[PBEsol] Cd4PbSTe4 (space group R3m): hole conductivity effective mass (directional harmonic mean) = 0.340 m₀
[LDA] CsCl-type LaMg: average DOS within approximately ±0.2 eV of the Fermi level = 0.983 states/eV per atom, average electron speed at the Fermi level = 3.846 10⁵ m/s
[HSE12s] GaBP2 (space group P3m1), -3% biaxial strain in the (0001) plane: theoretical smallest direct gap = 1.394 eV
[r2SCAN+D3(BJ)-ATM] orthorhombic CuIrSc (space group #63): volume = 15.8 Å³ per atom
[r2SCAN] monoclinic AsN₃NbTa₃ (space group #8): theoretical density = 12.56 g/cm3, average nearest-neighbour interatomic distance = 2.271 Å, a-axis length = 11.13 Å, unit cell dimension b = 2.974 Å, c-axis length = 6.258 Å, β angle of the conventional unit cell = 106.0 °
[SCAN0] MgIn2SnO6 (space group R3), +1% uniaxial strain along [1-100]: theoretical energy gap = 4.48 eV
[mBEEF] tetragonal AgO₄Re (space group #82): volume = 30.4 Å³ per atom [measured: AgO4Re (I41/a): volume = 14.18 Å³/atom (297 K, diffraction)]
[SevenNet-l3i5 (machine-learned potential)] ScTiZr6Cu4 (space group I4mm), -1.2% biaxial strain in the (001) plane: E_strain = 1.302 meV per atom, average in-plane stress (tensile positive) = -0.929 GPa
[r2SCAN+D4] orthorhombic O₄STe (space group #46): ΔHf = -1.11 eV/atom
[PET-OMAD-S (machine-learned potential)] Au5Sn (space group C2): lowest zone-center optical phonon frequency (negative if imaginary) = 36.49 cm^-1
[PET-MAD-S 1.6 (machine-learned potential)] orthorhombic HfO₈Pb₃ (space group #71): volume = 13.7 Å³ per atom
[TM] In5GaS8 (space group I-4), at 8 GPa (remark: doubtful: it relaxed to a cell whose proportions differ from the given one's by over 8%): average DOS within approximately ±0.4 eV of the Fermi level = 0.291 states/eV per atom